Calculations on zirconium germanate in I4̄m2, No. 119 with PBE (remark: doubtful) yield a hole mass (harmonic mean over directions) of 5.601 m_e.
With PBEsol, we obtain for ordered LiTa₀.₅Nb₀.₅O₃ in R3, No. 146 (-3% uniaxial strain along [0001], other dimensions held) a calculated band gap of 3.58 eV.
With PBE, we obtain for Zr3Ni5Si8 in Pmm2 (at 2 GPa) a lattice constant a of 3.863 Å, a lattice constant b of 6.882 Å, a lattice constant c of 8.359 Å, a density of 5.917 g/cm³, a mean distance to the nearest neighbour of 2.449 Å and a mean distance from the Ni site to its first shell of neighbours of 2.592 Å.
Calculations on Pt₆ZrHfB in P4mm, No. 99 with LDA (remark: doubtful: it includes the strain energy of another functional's geometry) yield an energy of formation of -0.85 eV/atom.
With PET-MAD-S 1.6 (machine-learned potential), we obtain for V₂ScYSi₄S₄ in I4mm, No. 107 (+1.6% biaxial strain in the (001) plane) a volume of 16.4 Å³/atom.
Calculations on In₅N₂P₃ in Cm, No. 8 (-1% biaxial strain in the (11-20) plane) with PBEsol yield a density of states within about 0.2 eV of the Fermi level of 0.090 states/eV per atom, an energy relative to the unstrained cell of 1.893 meV/atom and a mean in-plane stress, positive in tension of -1.478 GPa.
With LDA, we obtain for Co₂VGe in Fm3̄m, No. 225 (at 8 GPa) a net moment of 0.50 μB/atom.
Calculations on Si₂GeO₆ in C2, No. 5 (-1% biaxial strain in the (001) plane) with PBEsol yield a volume of 12.9 Å³/atom.
With LDA, we obtain for AlB3N3P in P3m1 a density of states within about 0.2 eV of the Fermi level of 0.092 states/eV per atom.
Calculations on OsFe5Pt2 in Cmmm with MACE-MPA-0 (machine-learned potential) yield a volume of 13.3 Å³/atom.
Calculations on BeBrCl in Ima2, No. 46 (-1% uniaxial strain along [001]) with LDA (remark: doubtful) yield a hole mass (harmonic mean over directions) of 4.209 m_e.
Calculations on W₂CO in P6̄m2, No. 187 with PBEsol yield an energy of formation of -0.41 eV/atom.
With PET-OMat-S (machine-learned potential), we obtain for zinc-blende ZnSe in F-43m (+2% biaxial strain in the (111) plane) an energy relative to the unstrained cell of 6.838 meV/atom and a mean in-plane stress, positive in tension of 2.245 GPa.
With PET-OMAD-S (machine-learned potential), we obtain for Sn₄PbS₅ in I4/mmm, No. 139 a bulk modulus of 60 GPa.
Calculations on Sb in P63/mmc with PET-OMat-S (machine-learned potential) yield a volume of 30.6 Å³/atom. When Sb (P63/mmc) is measured, the volume is 25.11 Å³/atom (diffraction).
Calculations on AlFe₂O₄ spinel in Fd3̄m, No. 227 (+1.2% shear strain between [001] and [110]) with PBEsol yield a net moment of 1.29 μB/atom.